When zinc-blende CuCl (space group F-43m) (+3% uniaxial deformation along [110]) is calculated with PBE (remark: without LO-TO splitting), the highest zone-center phonon frequency is 137 cm-1. Experiment gives unstrained CuCl (F-43m) a highest zone-centre phonon of 166 cm⁻¹ (4.2 K, inelastic neutron scattering).
We ran PBE on zinc-blende BP (+2.4% biaxial strain parallel to (001), zero out-of-plane strain) (remark: without LO-TO splitting) and found that its highest zone-center phonon frequency is 764 cm-1. Experiment gives unstrained BP (zinc blende, F-43m) a highest zone-centre phonon of 794 cm⁻¹ (300 K, Raman scattering).
We ran PBE on a freestanding sheet of Pb$_2$SSe (remark: without LO-TO splitting) and found that its highest zone-center phonon frequency is 236 cm-1.
We ran PET-OMAD-S (machine-learned potential) on MgCd$_2$SSe$_2$ (space group Imm2) (-1.2% (001) biaxial strain) (remark: without LO-TO splitting) and found that its highest zone-center phonon frequency is 332 cm-1.
When InSn (space group P6$_3$/mmc) is calculated with PBE+D3(BJ) (remark: without LO-TO splitting), the highest zone-center phonon frequency is 123 cm-1.
When CaNbO$_3$ (space group Pm-3m) (at 20 GPa) is calculated with r2SCAN (remark: without LO-TO splitting), the highest zone-center phonon frequency is 794 cm-1.
We ran LDA on CuAu-ordered InGaSb2 (space group P-4m2) (remark: without LO-TO splitting) and found that its highest zone-center phonon frequency is 205 cm-1.
We ran PBEsol on anatase-type SnO$_2$ (remark: without LO-TO splitting) and found that its highest zone-center phonon frequency is 723 cm-1. In experiments on SnO2 (rutile, P42/mnm), the highest zone-centre phonon is 782 cm⁻¹ (single crystal, B2g).
When Hf3Si4N7 (space group Immm) is calculated with PET-MAD-S 1.6 (machine-learned potential) (remark: without LO-TO splitting), the highest zone-center phonon frequency is 751 cm-1.
We ran LDA on beta-InSe (+1.6% (0001) biaxial strain) (remark: without LO-TO splitting) and found that its highest zone-center phonon frequency is 222 cm-1. When unstrained InSe (P63/mmc) is measured, the highest zone-centre phonon is 227 cm⁻¹ (micro-Raman at room temperature).
When Ge3Si5 (space group Amm2) (+2% biaxial strain in the (100) plane) is calculated with SevenNet-0 (machine-learned potential) (remark: without LO-TO splitting), the highest zone-center phonon frequency is 378 cm-1.
When Ti$_3$Fe$_3$Sn$_2$ (space group P-6m2) is calculated with MACE-MPA-0 (machine-learned potential) (remark: without LO-TO splitting), the highest zone-center phonon frequency is 184 cm-1.
When sphalerite-type CdSe (-0.75% (111) biaxial strain) is calculated with PBEsol (remark: without LO-TO splitting), the highest zone-center phonon frequency is 171 cm-1. As measured, unstrained CdSe (zincblende, F-43m) has a zone-centre TO phonon of 169 cm⁻¹ (300 K).
When 2H-SiC (+0.75% (0001) biaxial strain) is calculated with non-SCC DFTB (tight binding) (remark: without LO-TO splitting), the highest zone-center phonon frequency is 768 cm-1. As measured, unstrained SiC (3C (zinc blende), F-43m) has a highest zone-centre phonon of 797.5 cm⁻¹ (292 K, FTIR reflectance).
When CdHgSTe (space group P3m1) (-0.5% uniaxial strain along [0001]) is calculated with PBE+D3(BJ) (remark: without LO-TO splitting), the highest zone-center phonon frequency is 255 cm-1.
When S (space group P3$_1$21) is calculated with r2SCAN (remark: without LO-TO splitting), the highest zone-center phonon frequency is 493 cm-1. In experiments on S (orthorhombic (rhombic), Fddd), the highest zone-centre phonon is 473 cm⁻¹ (polycrystal, 300 K, Raman-active Ag internal mode, Raman scattering).
We ran r2SCAN on BiScO$_3$ (space group R3m) (at 5 GPa) (remark: without LO-TO splitting) and found that its highest zone-center phonon frequency is 650 cm-1.
We ran SevenNet-l3i5 (machine-learned potential) on MgZrRuAl (space group F-43m) (remark: without LO-TO splitting) and found that its highest zone-center phonon frequency is 315 cm-1.
When Zn$_2$SeTe (space group R3m) (+1.5% biaxial strain parallel to (0001), zero out-of-plane strain) is calculated with LDA (remark: without LO-TO splitting), the highest zone-center phonon frequency is 222 cm-1.
When 2H-AgGaO2 (space group P63/mmc) (-1.2% biaxial strain in the (0001) plane) is calculated with PET-MAD-S 1.6+D3(BJ) (machine-learned potential) (remark: without LO-TO splitting), the highest zone-center phonon frequency is 694 cm-1. Experimentally, unstrained AgGaO2 (3-layer polytype, R-3m) has a highest zone-centre phonon of 674 cm⁻¹ (powder, Raman).
When TaZrC (space group P3m1) is calculated with MACE-MPA-0 (machine-learned potential) (remark: without LO-TO splitting), the highest zone-center phonon frequency is 437 cm-1.
We ran LDA on SnGeS$_2$Se$_2$ (space group Pm) (uniaxial ε_[001] = +2.4%, ε$_⊥$ = 0) (remark: without LO-TO splitting) and found that its highest zone-center phonon frequency is 325 cm-1.
When PtZnGe$_2$ (space group P-3m1) is calculated with PBE (remark: without LO-TO splitting), the highest zone-center phonon frequency is 226 cm-1.
We ran PET-OMat-S (machine-learned potential) on TiFe (space group Pm-3m) (+1.2% (001) biaxial strain) (remark: without LO-TO splitting) and found that its highest zone-center phonon frequency is 226 cm-1.